Computed values

1. MoMg₆ (Fm3̄m): PET-OMat-S (machine-learned potential) bulk modulus K 45 GPa
2. C₄H₁₀Cl₂N₁₀Zn (C2/c), under biaxial strain of +1.2% in the (001) plane: HSE06+D3 volume 11 Å³/atom; vs expt.: unstrained C4H10Cl2N10Zn (C2/c): volume = 11.06 Å³/atom (120 K, diffraction)
3. HfZr2TiN2 (Pm): r2SCAN meta-GGA formation enthalpy -1.4 eV atom⁻¹
4. Ti₂GeSiO₈ (I4̄): SevenNet-0 (machine-learned potential) volume 9 Å³/atom